First-principles data

PET-OMat-S (machine-learned potential) predicts that monoclinic Ru2WNbO8 in P2/m, monoclinic (under biaxial strain of +1.6% in the (100) plane) (remark: doubtful: it relaxed to a cell whose proportions differ from the given one's by over 8%) has a cell volume per atom of 12 Å3/atom.

In the lab, TaC (Fm-3m) shows a volume of 11.04 Å³/atom (diffraction). DFT (PBEsol) gives WC-type TaC a cell volume per atom of 11 Å3/atom.